Calculated properties

Formula  Space group  Case  Functional  Remark  Result  measured
CoRhF6  P-1, No. 2  -  r²SCAN+U shifted to the HSE06 gap  -  calculated onset above band gap 0.00 eV; onset of direct absorption at 10 per μm 1.16 eV; direct absorption at 589 nm 0.062 per μm; efficiency of an ideal solar cell 0.5 μm thick by direct absorption 29.8 %  -
TiAu2  I4/mmm, No. 139  -  r²SCAN0  -  formation energy -0.50 eV per atom  -
double perovskite Nd2MgIrO6  -  193Ir Mössbauer spectrum  r2SCAN  -  quadrupole splitting (Ir) -4.51 mm/s; field gradient Vzz (Ir) -29.1 ×10²¹ V/m²; field gradient's asymmetry (Ir) 0.18  -
MnFeP4O12  C2/c  at 300 K  r²SCAN+U  -  lattice thermal conductivity (a) 1.2 W/(m K)  -
Cu2MgSiSeS3  Cm, No. 8  p-type conduction  HSE06+SOC  -  highest power factor over relaxation time (300 K) 23 ×10¹⁰ W/(m K² s); highest power factor over relaxation time (600 K) 54 ×10¹⁰ W/(m K² s); highest power factor over relaxation time (900 K) 77 ×10¹⁰ W/(m K² s)  -
CaIrGa2Al2  Pmma, No. 51  -  r2SCAN  -  field gradient Vzz (Ir) -1.22 ×10²¹ V/m²; field gradient's asymmetry (Ir) 0.98  -
La6In2C  Fm-3m, No. 225  -  r2SCAN  -  energy above hull 2 meV/atom; cohesive energy 4.46 eV/atom; states at Fermi level 0.54 per eV per atom; unenhanced Sommerfeld coefficient 11.43 mJ/(mol K²)  -
MnHC2O3  P21/c, No. 14  temperature: 300 K  r2SCAN  -  median free path (heat carriers) 16 nm; median lifetime (heat carriers) 5.0 ps  -
BaLaAuTe3  P21/m, No. 11  -  r²SCAN+rVV10  -  field gradient Vzz (Au) 7.56 ×10²¹ V/m²; field gradient's asymmetry (Au) 0.20; quadrupole coupling size (Au) 100 MHz; highest NQR line (Au) 50.3 MHz  -
Zr58Mo34Ni8 metallic glass  -  -  r2SCAN  a learned potential made the glass  Young's modulus 69.046 GPa  -
lanthanum(III) phosphate  P21/c, No. 14  -  GW (G0W0@r²SCAN)  -  calculated least direct gap 8.80 eV; calculated band gap with spin-orbit coupling 8.66 eV; calculated least direct gap with spin-orbit coupling 8.77 eV  optical gap 8.0 eV (host exciton creation energy near 10 K), band gap 8.7 eV
Y3CuO6  P-1  -  GW (G0W0@r²SCAN)  -  calculated least direct gap 2.58 eV; quasiparticle weight at valence top 0.74; quasiparticle weight at conduction bottom 0.71; calculated band gap with spin-orbit coupling 2.47 eV; calculated least direct gap with spin-orbit coupling 2.57 eV  -